indium gallium sulfide InGaS$_2$ (P$\bar{6}$m2) by PET-OMAD-S+D3(BJ) (machine-learned potential) -> mean atomic volume 22.4 Å3/atom
SnGe$_2$Si$_3$N$_8$ (Pm), -1.2% biaxial strain in the (010) plane by PET-MAD-S 1.6 (machine-learned potential) -> mean atomic volume 11.7 Å3/atom
Al$_2$GaSbAs$_2$ (P3m1) by HSE06 -> computed E$_{gap}$ 0.69 eV
Ba2RuTaO6 (P4/mmm) by revTPSS -> net magnetic moment μ 0.11 μ_B/atom
HfNbO₆Pb₂ (No. 123), +1.2% isotropic strain within the (110) plane by PBEsol -> mean atomic volume 13.7 Å3/atom
Cd2Ta2O7 (Fd-3m), +4.5% shear strain between [001] and [110] by PBEsol -> strain energy 7.426 meV per atom, τ 4.138 GPa
PBr3 (P63), -1% biaxial strain in the (0001) plane by r2SCAN+D3(BJ) -> strain perpendicular to the (0001) plane 1.257 %
yttrium scandium indium nitride YSc$_6$InN$_8$ (C2/m), -1.5% biaxial strain in the (001) plane by PBEsol -> strain energy 7.594 meV per atom, average in-plane stress (tensile positive) -6.838 GPa
strontium cobalt iridium oxide SrCo$_3$Ir$_4$O$_{12}$ (Im$\bar{3}$) by PBE+U -> unit-cell parameter a 7.605 angstrom
intermetallic Zr$_2$Ag (I4/mmm), at 1.5 GPa by rev-vdW-DF2 -> mean atomic volume 21.0 Å3/atom; vs experiment: Zr2Ag (I4/mmm) at ambient pressure: volume = 21.08 Å³/atom (diffraction)
MoSeTe, 2D sheet by HSE06@PBE -> computed E$_{gap}$ 1.80 eV
4H-SiC, +0.5% uniaxial strain along [0001] by HSE06@PBE -> computed direct gap E$_g$,dir 4.390 eV; vs experiment: unstrained SiC (3C, F-43m): smallest direct gap = 6.0 eV (298 K)
K2TaAsO6 (Fm-3m) by PBEsol -> bulk modulus K 195 GPa
1T-GeSe$_2$, on the lattice of SnSe2 by LDA -> average Fermi velocity 3.208 10⁵ m/s
ZrSi$_5$C$_5$Sn (P3) by PET-OMat-S (machine-learned potential) -> elastic tensor component C$_{44}$ 66.93 GPa, Poisson's ratio from the Hill-averaged bulk and shear moduli 0.321, polycrystalline longitudinal elastic wave velocity v$_l$ 7.326 km s⁻¹, v$_t$ (polycrystal) 3.759 km s⁻¹, Debye temperature (elastic) 537.6 K
Sb$_2$SeTe$_2$, 2D sheet, -1.5% uniaxial strain along a shortest lattice vector by WC -> computed direct gap E$_g$,dir 0.864 eV